According to PET-OMat-S (machine-learned potential), AuSbSe2 (P3m1, trigonal) has a cell volume per atom of 31 Å^3/atom.

According to DFT-PBEsol, NaSnHBr2 (P4/mmm, tetragonal) has a heat of formation of -0.8 eV per atom.

According to DFT-r2SCAN, BaSrNbZrO6 (Pmmm, orthorhombic) has a density of states N(E) averaged over approximately EF ± 0.2 eV of 0.257 states/eV per atom.

Experiment gives Ni0.75Pd0.25 (alloy, Fm-3m) a saturation moment per atom of 0.59 μB. According to DFT-PBEsol, PdNi3 (Cmmm, orthorhombic) has a magnetic moment per atom of 0.6 μB/atom.